First-principles data

When orthorhombic HfTi$_2$Mo$_9$ (Immm, orthorhombic) is calculated with PET-MAD-S 1.6 (machine-learned potential), the volume is 16 Å3/atom.

When Zr3NbFe4P4 (Pm) is calculated with DFT-r2SCAN, the volume is 13 Å3/atom.

We ran DFT-PBEsol on orthorhombic Pt$_2$GeSi (Pmc2$_1$, orthorhombic) and found that its volume is 16 Å3/atom.

When monoclinic NaSnF$_2$Cl (P2$_1$/m, monoclinic) is calculated with DFT-PBEsol, the volume is 19 Å3/atom.

When Ga4Se3S (C2/m) is calculated with MACE-MPA-0+D3(BJ) (machine-learned potential), the volume is 24 Å3/atom.

When rhombohedral LiSnS$_2$ (R$\bar{3}$m, rhombohedral) is calculated with DFT-r2SCAN, the volume is 19 Å3/atom.

We ran DFT-r2SCAN on orthorhombic NiB (Pnma, orthorhombic) and found that its volume is 8 Å3/atom. As measured, NiB (Cmcm) has a volume of 8.02 Å³/atom (diffraction).

When orthorhombic Y$_3$Sn$_7$ (Cmmm, orthorhombic) is calculated with r²SCAN+rVV10, the volume is 26 Å3/atom.

We ran DFT-PBEsol on trigonal Ir$_3$Si$_2$ (P$\bar{3}$m1, trigonal) and found that its volume is 14 Å3/atom.

When orthorhombic Sc$_2$Zr$_3$Ti$_3$P$_4$ (Pmm2, orthorhombic) is calculated with SevenNet-l3i5 (machine-learned potential), the volume is 17 Å3/atom.

When rhombohedral TiCu$_3$Ni$_2$ (R3m, rhombohedral) is calculated with DFT-PBEsol, the volume is 12 Å3/atom.

When In2SnGeGa2Te6 (Amm2) is calculated with PET-OMAD-S (machine-learned potential), the volume is 27 Å3/atom.

We ran MACE-MPA-0 (machine-learned potential) on NbWCo6 (Pmm2) and found that its volume is 12 Å3/atom.

When trigonal K$_2$SiH$_6$ is calculated with DFT-HSE06, the volume is 13 Å3/atom.

We ran DFT-r2SCAN on monoclinic Sc$_2$GaAlN$_4$ (C2/m, monoclinic) and found that its volume is 10 Å3/atom.

We ran BEEF-vdW on Mg3LaY2Ag3 (Amm2) and found that its volume is 25 Å3/atom.

When NiV2O6 (Amm2) is calculated with DFT-PBEsol, the volume is 14 Å3/atom. As measured, NiV2O6 (P-1) has a volume of 10.88 Å³/atom (diffraction).

We ran PET-OMAD-S (machine-learned potential) on orthorhombic Pt$_2$CuGa (Fmmm, orthorhombic) and found that its volume is 14 Å3/atom.

When YCuAl (P-62m) is calculated with DFT-PBEsol, the volume is 19 Å3/atom.

We ran DFT-r2SCAN on CaIrP (I41md) and found that its volume is 19 Å3/atom.

We ran DFT-r2SCAN on tetragonal Ti$_3$W$_2$Zn (P4/mmm, tetragonal) and found that its volume is 16 Å3/atom.

When GaSF (P3m1) is calculated with rVV10, the volume is 20 Å3/atom.

When Ag2InGa2Sn3 (C222) is calculated with SevenNet-l3i5 (machine-learned potential) (remark: doubtful: it relaxed to a cell whose proportions differ from the given one's by over 8%), the volume is 23 Å3/atom.

We ran DFT-PBEsol on trigonal Mg$_8$TaNb$_3$O$_{18}$ (P3, trigonal) and found that its volume is 11 Å3/atom.

We ran r²SCAN+SOC on orthorhombic InSnGaTe$_3$ (Fmm2, orthorhombic) and found that its volume is 29 Å3/atom.

We ran PET-OMat-S (machine-learned potential) on rhombohedral W$_3$Te$_4$ (R$\bar{3}$, rhombohedral) and found that its volume is 26 Å3/atom.

When Ca2IrRh3 (R-3m) is calculated with DFT-PBEsol, the volume is 17 Å3/atom.

We ran DFT-r2SCAN on triclinic Mo$_4$AsP$_7$ (P1, triclinic) and found that its volume is 15 Å3/atom.

We ran SevenNet-0 (machine-learned potential) on monoclinic NaZr$_3$O$_6$ (Cm, monoclinic) and found that its volume is 13 Å3/atom.

We ran PET-MAD-S 1.6 (machine-learned potential) on SrS3 (P-421m) and found that its volume is 23 Å3/atom.

When Mg5Y (P4/mmm) is calculated with DFT-PBEsol, the volume is 24 Å3/atom.

When tetragonal Ta$_8$V$_8$Fe$_5$Co$_3$ (P422, tetragonal) is calculated with r²SCAN+rVV10, the volume is 14 Å3/atom.